Computed values

Task: estimate the DFT-HSE06 result for Al₂Ru₃Ta (P4/mmm, no. 123).
Answer: V/N 14.0 Å³/atom

Task: estimate the DFT-PBEsol result for AlGa₂In₂As₅ (I4̄m2, no. 119).
Answer: V/N 24.8 Å³/atom

Q: What does DFT-r2SCAN give for In₄AsBi₃ (P4̄3m, no. 215)?
A: The V/N is 35.8 Å³/atom.

Task: estimate the DFT-r2SCAN result for Sc₂Se₂Te (Immm, no. 71) (+1% biaxial strain in the (100) plane).
Answer: V/N 27.5 Å³/atom

Task: estimate the mBEEF result for InNbTi (I4mm, no. 107).
Answer: V/N 18.5 Å³/atom

Task: estimate the DFT-HSE06 result for BiMgRb (P4/nmm, no. 129).
Answer: V/N 36.1 Å³/atom

Task: estimate the DFT-r2SCAN result for In₆As₅N (P31m, no. 157) (-0.5% biaxial strain in the (10-10) plane).
Answer: V/N 25.7 Å³/atom

Q: What does MS0 give for SrCu4P2 (R-3m)?
A: The V/N is 15.5 Å³/atom.

Q: What does r²SCAN+D3(BJ)-ATM give for Na2YBiTe3Se (Pm)?
A: The V/N is 30.3 Å³/atom.

Q: What does PET-OMAD-S (machine-learned potential) give for Ge3Al5 (Cmmm)?
A: The V/N is 16.9 Å³/atom.

Q: What does DFT-r2SCAN give for Mn₂Fr₂BrCl₅ (Amm2, no. 38) (remark: not the ground state)?
A: The V/N is 30.8 Å³/atom.

Task: estimate the DFT-PBEsol result for B2 MgAu (+1.5% biaxial strain in the (001) plane).
Answer: V/N 17.5 Å³/atom
In experiments on unstrained MgAu (Pm-3m), the volume is 17.31 Å³/atom (diffraction).

Q: What does DFT-r2SCAN give for AgAl7 (Fmmm)?
A: The V/N is 16.2 Å³/atom.

Q: What does r²SCAN-L give for OsO2 (P42/mnm)?
A: The V/N is 10.9 Å³/atom.
In experiments on OsO2 (P42/mnm), the volume is 10.75 Å³/atom (diffraction).

Q: What does DFT-r2SCAN give for CuK₅O₄ (C2/m, no. 12)?
A: The V/N is 19.1 Å³/atom.

Task: estimate the DFT (LDA) result for Al₂TeS₂ (Cc, no. 9).
Answer: V/N 23.3 Å³/atom